Computed values

AlAg<sub>2</sub>Co in #156, ferromagnetic order / PBE / unit-cell parameter a 2.851 Å / cell length c 8.732 Å / density 8.151 g/cc / average nearest-neighbour interatomic distance 2.603 Å
CuCo5S8 in F-43m / PBEsol / unit-cell parameter a 9.253 Å / density 5.154 g/cc / average nearest-neighbour interatomic distance 2.174 Å
Co in Fm-3m / revPBE / density of states within about 0.2 eV of the Fermi energy 1.194 states/eV per atom / Fermi-surface average of v<sub>F</sub> 3.692 10⁵ m/s / spin polarization near the Fermi level -73.70 % / G<sub>VRH</sub> 96.49 GPa / polycrystalline Young's modulus (Hill) 249.0 GPa / second-order elastic constant C<sub>11</sub> 273.2 GPa; vs experiment: Young's modulus 199.7 GPa (β (fcc), 298 K), C11 225 GPa (298 K); Co (hcp, P63/mmc): shear modulus 76.4 GPa
niobium monohydride in #139, (001) in-plane biaxial strain of +1.5%, no out-of-plane cell relaxation / LDA / density of states within about 0.2 eV of the Fermi energy 0.521 states/eV per atom / Fermi-surface average of v<sub>F</sub> 4.836 10⁵ m/s
VTlCs<sub>2</sub>F<sub>6</sub> in #225 / LDA (remark: doubtful: the average over energy may be far from the value at the Fermi level itself, and can even change the other way) / density of states within about 0.2 eV of the Fermi energy 0.763 states/eV per atom
nickeline (NiAs) in P63/mmc / r2SCAN+rVV10 / E<sub>f</sub> -0.31 eV/atom; vs experiment: formation enthalpy -72 kJ/mol (hexagonal, 298 K)
LiInO2 in I41/amd, -2.4% biaxial strain in the (001) plane / PBEsol / strain along the (001) plane normal 4.841 %
Ti<sub>2</sub>LuKO<sub>6</sub> in #38 / MACE-MPA-0 (machine-learned potential) / E<sub>f</sub> -3.12 eV/atom
TaGeSi in #8 / LDA / E<sub>f</sub> -0.36 eV/atom
ZnGeO<sub>2</sub> in #36 / PBE / average electron effective mass 0.35 m0
ordered In<sub>0.2</sub>Ga<sub>0.8</sub>N in #160, -1.5% equibiaxial strain in (0001) / LDA / unit-cell parameter a 3.169 Å / cell length c 40.00 Å / density 6.643 g/cc / average nearest-neighbour interatomic distance 1.933 Å / minimum first-shell distance around In 2.054 Å / maximum distance from In to its first-shell neighbors 2.142 Å
TaWRu3Co3 in P4mm, -0.75% biaxial strain in the (001) plane / PET-MAD-S 1.6 (machine-learned potential) / strain-induced change in total energy 1.797 meV atom⁻¹ / mean in-plane stress σ<sub>∥</sub> (positive = tensile) -3.001 GPa
Ti<sub>2</sub>ZrPb<sub>3</sub>O<sub>9</sub> in #6, +1% equibiaxial strain in (010) / PBEsol / average volume per atom 13.3 Å³ per atom
Mn2PBr in R3m / PBE (remark: not the ground state) / density of states within about 0.2 eV of the Fermi energy 0.724 states/eV per atom / Fermi-surface average of v<sub>F</sub> 1.828 10⁵ m/s / spin polarization near the Fermi level -65.46 % / largest local spin magnetic moment μ<sub>spin</sub> 4.127 μB
Sn<sub>2</sub>Ag<sub>3</sub>Ni<sub>3</sub> in #25, [001] axis strained uniaxially by -1.6% / PBE / calculated E<sub>gap</sub> 0.00 eV
Li4SiGeO6 in Cm, -2.4% uniaxial strain along [001] / PBEsol / average electron effective mass 0.57 m0